Calculated properties

When rock salt Ga0.75Sc0.25N with B on 4.17% of the cation sites (stress-free, one quasi-random Ga34Sc12B2N48 cell) is calculated with PBEsol (remark: not checked against measurements), the lattice constant a is 4.303 Å.
We ran r2SCAN+rVV10 on rutile TiO2 with 1 Ti replaced by Ca and 1 oxygen vacancy in a supercell of 12 formula units (lowest-energy config. found, stress = 0, SG Pm, ideal rutile axes a ≤ b) (remark: not checked against measurements; the rutile cell is partly reconstructed; the rutile cell can't hold a distortion that may lower it) and found that its lattice constant a is 4.617 Å, its lattice constant b is 4.617 Å, its lattice constant c is 2.966 Å, its volume per formula unit is 31.61 Å³ and its largest deviation of a cell angle from 90° is 1.0 degrees.
We ran r2SCAN+rVV10 on wurtzite Al0.75Sc0.25N with Ca on 4.17% of the cation sites and Si on 4.17% of the cation sites (stress-free, one quasi-random Al32Sc12Si2Ca2N48 cell) (remark: not checked against measurements) and found that its lattice constant a is 3.239 Å and its lattice constant c is 5.019 Å.
When an anatase TiO2/SnO2 (100) superlattice (1 and 1 cation planes in turn, stress-free, space group Pmma, the ideal anatase cell's axes) is calculated with PBEsol (remark: not checked against measurements), the lattice constant a is 3.828 Å, the lattice constant b is 3.907 Å, the lattice constant c is 10.090 Å and the volume per formula unit is 37.73 Å³.
When polar orthorhombic (Pca21) HfO2 with Lu on 6.25% of the cation sites and Nb on 6.25% of the cation sites (stress-free, one quasi-random Hf28Lu2Nb2O64 cell) is calculated with HSE06 (remark: not checked against measurements), the lattice constant a is 5.250 Å, the lattice constant b is 5.038 Å and the lattice constant c is 5.067 Å.
When zincblende AlN with 4.17% of the cations replaced by Be and 4.17% of the anions by O (stress-free, Al46Be2N46O2 SQS supercell, one configuration) is calculated with r2SCAN+rVV10 (remark: not checked against measurements), the lattice constant a is 4.352 Å.
When wurtzite GaN with Mg on 16.7% of the cation sites and Ti on 16.7% of the cation sites ((0001) film at -2% biaxial strain, one quasi-random Ga32Mg8Ti8N48 cell) is calculated with LDA (remark: not checked against measurements), the lattice constant a is 3.139 Å and the lattice constant c is 5.216 Å.
We ran HSE06 on Si-doped wurtzite AlN with Si on 6.25% of cation sites and charge-compensating vacancies on 2.08% of cation sites (stress-free, Al44Si3N48 SQS supercell, one configuration) (remark: not checked against measurements) and found that its lattice constant a is 3.096 Å and its lattice constant c is 4.961 Å.
When wurtzite Al0.67Sc0.33N with Y on 4.17% of the cation sites (stress-free, one quasi-random Al30Sc16Y2N48 cell) is calculated with LDA (remark: not checked against measurements), the lattice constant a is 3.281 Å and the lattice constant c is 4.914 Å.
When polar o-Hf0.5Zr0.5O2 co-doped on the cation sublattice with Al (12.5%) and Ta (12.5%) (stress-free, Hf12Zr12Al4Ta4O64 SQS supercell, one configuration) is calculated with r2SCAN (remark: not checked against measurements), the lattice constant a is 5.374 Å, the lattice constant b is 4.960 Å and the lattice constant c is 5.056 Å.
We ran r2SCAN+rVV10 on TiO2 (anatase, 12 f.u.) with 2 of the Ti sites occupied by Al and 1 of the O sites vacant (SG P1, 1 SQS cell, unstressed, ideal-anatase axes a ≤ b) (remark: not checked against measurements) and found that its lattice constant a is 3.709 Å, its lattice constant b is 3.825 Å, its lattice constant c is 9.592 Å, its volume per formula unit is 34.01 Å³ and its largest deviation of a cell angle from 90° is 0.5 degrees.
We ran PBEsol on a (110) superlattice of rutile TiO2 and ZrO2 (3 and 1 cation planes in turn, stress-free, space group Pm, the ideal rutile cell's axes a ≤ b) (remark: not checked against measurements; the rutile cell can't hold a distortion that may lower it; functionals give different space groups) and found that its lattice constant a is 4.689 Å, its lattice constant b is 4.689 Å, its lattice constant c is 3.037 Å, its volume per formula unit is 33.37 Å³ and its largest deviation of a cell angle from 90° is 1.6 degrees.
We ran PBEsol on the 8-formula-unit BaTiO3 perovskite supercell with 2 Zr substituted for Ti (SG Cm, 1 SQS, stress = 0, pseudocubic a ≤ b ≤ c) (remark: not checked against measurements) and found that its lattice constant a is 4.021 Å, its lattice constant b is 4.021 Å, its lattice constant c is 4.107 Å, its volume per formula unit is 66.39 Å³, its mean bond angle at the anions that join octahedra is 172.6 degrees and its largest deviation of a cell angle from 90° is 0.2 degrees.
When rock salt Al0.83Sc0.17N with La on 2.08% of the cation sites (stress-free, one quasi-random Al39Sc8LaN48 cell) is calculated with r2SCAN (remark: not checked against measurements), the lattice constant a is 4.173 Å.
We ran r2SCAN on layered hexagonal (held flat) GaN with Mg on 2.08% of the cation sites and O on 2.08% of the anion sites (stress-free, one quasi-random Ga47MgN47O cell) (remark: not checked against measurements) and found that its lattice constant a is 3.305 Å and its lattice constant c is 4.741 Å.
We ran RPBE on Ag2ScAl (Fm-3m) and found that its lattice constant a is 6.679 Å. Measurements on it find a = 6.564 Å (diffraction).
When wurtzite ZnO containing 25 at.% cadmium relative to total cations (stress-free, Zn36Cd12O48 SQS supercell, one configuration) is calculated with r2SCAN+rVV10 (remark: not checked against measurements), the lattice constant a is 3.319 Å and the lattice constant c is 5.303 Å.
When polar orthorhombic (Pca21) ZrO2 with Ga on 6.25% of the cation sites and compensating vacancies on 1.56% of the O sites ((111) film at +2% biaxial strain, one quasi-random Zr30Ga2O63 cell) is calculated with r2SCAN (remark: not checked against measurements; the polar phase is strongly distorted), the lattice constant a is 5.325 Å, the lattice constant b is 5.098 Å and the lattice constant c is 5.111 Å.
We ran HSE06 on polar o-ZrO2 co-doped on the cation sublattice with Sr (3.12%) and Mo (3.12%) (stress-free, Zr30SrMoO64 SQS supercell, one configuration) (remark: not checked against measurements) and found that its lattice constant a is 5.319 Å, its lattice constant b is 5.074 Å and its lattice constant c is 5.106 Å.
We ran r2SCAN on N-substituted o-HfO2 (Pca2₁, polar) with N on 9.38% of anion sites and compensating vacancies on 4.69% of O sites (supercell of Hf32O55N6, σ_ij = 0 for all components) (remark: not checked against measurements) and found that its lattice constant a is 5.222 Å, its lattice constant b is 5.039 Å and its lattice constant c is 5.098 Å.
We ran PBEsol on polar orthorhombic (Pca21) Hf0.5Zr0.5O2 with Al on 3.12% of the cation sites and F on 1.56% of the anion sites (stress-free, one quasi-random Zr16Hf15AlO63F cell) (remark: not checked against measurements) and found that its lattice constant a is 5.247 Å, its lattice constant b is 5.024 Å and its lattice constant c is 5.054 Å.
We ran LDA on layered hexagonal AlN alloyed with Zn and Si (8.33% and 8.33% of the cation sublattice, respectively), flat layers imposed (in-plane cell vectors of the wurtzite phase's (0001) plane scaled by -3% biaxial strain, one special quasi-random Al40Zn4Si4N48 cell) (remark: not checked against measurements) and found that its lattice constant a is 2.992 Å and its lattice constant c is 4.707 Å.
We ran r2SCAN on polar orthorhombic (Pca21) Hf0.5Zr0.5O2 with Ce on 12.5% of the cation sites ((001) film at -2% biaxial strain, one quasi-random Hf14Zr14Ce4O64 cell) (remark: not checked against measurements) and found that its lattice constant a is 5.199 Å, its lattice constant b is 5.003 Å and its lattice constant c is 5.209 Å.
We ran r2SCAN on B1 zirconium nitride and found that its lattice constant a is 4.5859 Å. Experimentally, ZrN (Fm-3m) has a = 4.61 Å (rock salt).